Computed values

crystal	space group	case	method	remark	result	experimental value
ordered Sn0.5Ge0.5Se0.25Te0.75	-	free-standing 2D crystal, strained -0.8% along both in-plane axes	r2SCAN+rVV10	doubtful	ionization potential 3.84 eV	-
barium orthotitanate	#139	-	rigid-ion Morse (force field)	-	G_Hill 44.89 GPa; polycrystalline Young's modulus (Hill) 117.4 GPa; C11 149.3 GPa; C12 75.44 GPa; C13 71.98 GPa; C33 182.2 GPa	-
AgH4Li3	#166	-	SevenNet-l3i5+D3(BJ) (machine-learned potential)	-	C11 34.66 GPa; C12 79.74 GPa; C13 2.87 GPa; C33 72.89 GPa; C44 -161.2 GPa	-
Rb2AgYCl6	Fm-3m	-	PBEsol	-	calculated min. direct gap 3.941 eV	-
c-boron phosphide	-	+2.4% biaxial (110) strain at constant perpendicular cell length	LDA	-	E_strained − E_unstrained 17.08 meV per atom; mean in-plane stress (negative in compression) 10.31 GPa	-
HgPbSTe	R3m	-	LDA	-	cell volume per atom 32.5 Å³/atom	-
Al2BiSb	#6	-	PBE0@PBE	-	calculated bandgap 1.79 eV	-
BGaNSb	#187	pressurized to 1 GPa	PBE+D3(BJ)	-	length of lattice vector a 3.502 Å; unit-cell edge length c 7.045 Å; density ρ 4.799 g/cc; ⟨dNN⟩ 2.022 Å; average Sb-site bond length (3 nearest neighbors) 2.022 Å	-
Ga3NO3	P63/m	-0.5% biaxial strain in the (0001) plane	PBEsol	-	E_strained − E_unstrained 0.652 meV per atom; mean in-plane stress (negative in compression) -1.392 GPa	-
CoAg	P-6m2	-2% uniaxial strain along [11-20]	PBE	-	cell volume per atom 14.5 Å³/atom	-
GeOP2Si	#4	-	PBEsol	-	cell volume per atom 18.6 Å³/atom	-
Bi2Cl2IP	-	free-standing 2D crystal	PBEsol	-	calculated min. direct gap 1.315 eV	-
bismuth stannate	#227	in the Bi2Ru2O7 lattice	LAK	-	calculated min. direct gap 3.863 eV	-
Sr2TiZrO6	P4/mmm	-	PBEsol	-	ΔEf -3.30 eV per atom	-
IrSiV	#216	-	rSCAN	-	cell volume per atom 15.6 Å³/atom	-
Nb2O5	Pbam	+0.5% uniaxial strain along [010]	r2SCAN	-	cell volume per atom 17.2 Å³/atom	unstrained Nb2O5 (C2/c): volume 11.91 Å³/atom (diffraction)
Heusler ZrCu2Al	Fm-3m	-	PBE	-	bulk modulus B 128 GPa	-
MgO2Sn	#107	-	PBE+D3(BJ)	-	lowest optical-branch frequency at the BZ center (negative for an imaginary mode) 205.9 cm-1; mean clamped-ion dielectric constant 4.265; direction-averaged n(0) 2.065; optical birefringence (extraordinary minus ordinary) -0.012	-
CuIn	#123	initial space group P4/mmm	PBEsol	doubtful: it includes the strain energy of another functional's geometry	ΔEf 0.14 eV per atom	-
wurtzite AlP	P63mc	-	HSE03	-	calculated min. direct gap 2.965 eV	AlP (zincblende, F-43m): smallest direct gap 3.63 eV (at zone centre, extrapolated to 0 K)
Ag2CuSn	#225	-	PET-OMat-S (machine-learned potential)	-	lowest optical-branch frequency at the BZ center (negative for an imaginary mode) 81.88 cm-1	-
Cl6Na2Pt	#225	-	PBE	-	cell volume per atom 25.7 Å³/atom	-
Co3Ni2Si10	#139	under biaxial strain of -1.6% in the (110) plane	MACE-MPA-0 (machine-learned potential)	-	cell volume per atom 13.0 Å³/atom	-
Ge2PbSi	#156	-	r2SCAN	-	DOS within ~0.2 eV of EF 0.099 states/eV per atom	-